Computed values

## high-pressure δ-divanadium pentoxide
r2SCAN+U results
average volume per atom: 10 Å³/atom
expt.: V2O5 (Pmmn): volume 12.65 Å³/atom (diffraction)

## orthorhombic NaAgF4 [Cmc21, no. 36]
HSE06+D3 results
average volume per atom: 14 Å³/atom
expt.: NaAgF4 (I4/mcm): volume 13.50 Å³/atom (diffraction)

## LaMo2SbO9 [C2/c]
DFT (r2SCAN) results
net spin moment: 0.0 Bohr magnetons per atom

## orthorhombic Mg2TlSn2As5 [C2221, no. 20]
hybrid DFT (HSE06) results
computed bandgap energy: 0.9 eV